{"compound": "Cs3Bi2Br9", "space_group": "P-3m1", "system": "-3% biaxial strain in the (0001) plane", "experiment": "unstrained Cs3Bi2Br9 (vacancy-ordered layered perovskite, P-3m1): highest zone-centre phonon = 190 cm⁻¹ (300 K, Raman spectroscopy)", "method": "GGA-PBEsol", "remark": "without LO-TO splitting", "highest optical phonon frequency at Γ [1/cm]": 193}
{"compound": "BaC₆Fe₂Sr", "space_group": "Fm-3m", "system": "keeping the BaSrFe₂O₆ lattice", "method": "HSE06 hybrid DFT", "theoretical VBM–CBM gap [eV]": 0.00}
{"compound": "AlAsGa₄P₄", "space_group": "Imm2", "system": "under biaxial strain of -1.6% in the (010) plane", "method": "HSE06 hybrid DFT", "theoretical VBM–CBM gap [eV]": 1.91}
{"compound": "rock-salt KCl", "space_group": "Fm-3m", "experiment": "band gap = 8.7 eV (rock salt, mostly low-temperature values)", "method": "GW (G0W0@PBE)", "theoretical Eg (direct) [eV]": 8.234}
{"compound": "BiHfRh", "space_group": "F-43m", "method": "DFT-LDA", "E_form [eV/atom]": -0.69}
{"compound": "O₃TiZr₅", "space_group": "P31m", "method": "r2SCAN meta-GGA", "electronic DOS in a window of about ±0.4 eV centered on the Fermi energy [states/eV per atom]": 0.334, "highest Γ-point phonon frequency of the simulation cell [1/cm]": 426.7, "energy relative to the composition-weighted average of Ti₂O and Zr₂O in their P-3m1 forms [meV per atom]": 37.16}
{"compound": "CN₂TaW₂", "space_group": "Cm", "method": "r2SCAN meta-GGA", "electron-phonon resistivity at 300 K [μΩ-cm]": 22.8}
{"compound": "F₆HgMgNa₂", "space_group": "R3", "system": "-1% uniaxial strain parallel to [1-100]", "method": "G0W0+BSE", "Eb (lowest direct exciton) [eV]": 1.798, "lowest bright exciton energy [eV]": 4.976, "589 nm refractive index with excitonic contributions included": 1.523}
{"compound": "LuOH", "space_group": "R-3m", "method": "MACE-MPA-0 (machine-learned potential)", "lowest zone-center optical phonon frequency (negative if imaginary) [1/cm]": 97.77}
{"compound": "CoNi₄Pd", "space_group": "Cmmm", "system": "under biaxial strain of +0.75% in the (001) plane", "method": "EAM (force field)", "remark": "without LO-TO splitting", "highest optical phonon frequency at Γ [1/cm]": 291}
{"compound": "Ag₂HfHgSTe₃", "space_group": "Cm", "method": "r2SCANh", "theoretical Eg (direct) [eV]": 1.384}
{"compound": "Sr3OTe2", "space_group": "P-3m1", "method": "DD-r2SCANH", "theoretical VBM–CBM gap [eV]": 2.56}
{"compound": "C₄Hf₃V", "space_group": "Pm-3m", "method": "RPA@r2SCAN", "E_form [eV/atom]": -0.79}
{"compound": "TiCrN", "space_group": "P4/nmm", "method": "WC", "electronic DOS in a window of about ±0.2 eV centered on the Fermi energy [states/eV per atom]": 0.590}
{"compound": "Zr2Co", "space_group": "I4/mcm", "method": "GGA-PBEsol", "electronic DOS in a window of about ±0.2 eV centered on the Fermi energy [states/eV per atom]": 1.232}
{"compound": "Ba2CuAu", "space_group": "R3m", "method": "GGA-PBEsol", "E_form [eV/atom]": -0.35}
{"compound": "Br₄Cl₂CsLiTe", "space_group": "C2", "method": "r2SCAN meta-GGA", "⟨ε∞⟩": 3.201, "long-wavelength refractive index n∞ averaged over polarisation directions": 1.789}
{"compound": "PtTa₇", "space_group": "I4/mmm", "system": "-1% uniaxial strain parallel to [100]", "method": "BLYP", "electronic DOS in a window of about ±0.2 eV centered on the Fermi energy [states/eV per atom]": 0.743, "energy difference ΔE with respect to the unstrained lattice [meV per atom]": 1.051, "σ (uniaxial, tension positive) [GPa]": -1.790}
{"compound": "ordered Mg₀.₇₅Hg₀.₂₅Te", "space_group": "P-43m", "system": "under 6 GPa", "method": "RS-DDH+SOC", "theoretical VBM–CBM gap [eV]": 2.12}
{"compound": "C₂Hf₃N₂Zr", "space_group": "P-6m2", "method": "r2SCAN meta-GGA", "length of lattice vector a [Å]": 3.203, "c lattice constant [Å]": 10.98, "ρ [g/cm^3]": 11.55, "mean distance to the closest neighbouring atom [Å]": 2.276}
{"compound": "strontium dioxide (SrO₂)", "space_group": "C2/c", "experiment": "SrO2 (I4/mmm): volume = 13.76 Å³/atom (diffraction)", "method": "SevenNet-0 (machine-learned potential)", "volume per atom [Å³ per atom]": 15.4}
{"compound": "Ag₂Fe₂SeTe₃", "space_group": "C2", "method": "HISS", "remark": "not the ground state", "theoretical VBM–CBM gap [eV]": 0.00}
{"compound": "SrTa2O6", "space_group": "P4/mmm", "method": "DFT-LDA", "remark": "without LO-TO splitting", "highest optical phonon frequency at Γ [1/cm]": 917}
{"compound": "low-temperature orthorhombic NaCN", "space_group": "Pmmn", "method": "DD-PBE0", "theoretical Eg (direct) [eV]": 9.899}
{"compound": "Ru₆TaW", "space_group": "P-6m2", "method": "r2SCAN meta-GGA", "ρ [g/cm^3]": 14.12, "mean distance to the closest neighbouring atom [Å]": 2.693, "length of lattice vector a [Å]": 5.508, "c lattice constant [Å]": 4.349, "⟨d⟩ from the Ta site to its 12 NNs [Å]": 2.727}
{"compound": "aluminium antimonide (AlSb)", "space_group": "Pa-3", "method": "r2SCAN meta-GGA", "highest Γ-point phonon frequency of the simulation cell [1/cm]": 308.4}
{"compound": "ZnGeN2", "space_group": "P63/mmc", "experiment": "ZnGeN2 (Pna21): volume = 11.40 Å³/atom (diffraction)", "method": "DFT-LDA", "volume per atom [Å³ per atom]": 12.5}
{"compound": "Hf₂SSe₇Ti₂", "space_group": "P3m1", "system": "under biaxial strain of +2% in the (0001) plane", "method": "r2SCAN meta-GGA", "theoretical VBM–CBM gap [eV]": 0.15}
{"compound": "Nb4W", "space_group": "I4/m", "system": "+1.5% biaxial strain in the (001) plane, other dimensions held", "method": "GGA-PBEsol", "lowest zone-center optical phonon frequency (negative if imaginary) [1/cm]": 139.6}
{"compound": "Ca₂CuS₃", "space_group": "Immm", "method": "r2SCAN+SOC", "E_form [eV/atom]": -1.61}
{"compound": "Ge₃Si₁₁", "space_group": "I-4m2", "method": "HSE06 hybrid DFT", "theoretical VBM–CBM gap [eV]": 1.04}
{"compound": "Nb₂O₇Pb₂", "space_group": "C2/m", "system": "keeping the Sn₂Nb₂O₇ lattice", "method": "G0W0+BSE", "Eb (lowest direct exciton) [eV]": 0.408, "589 nm refractive index with excitonic contributions included": 2.392}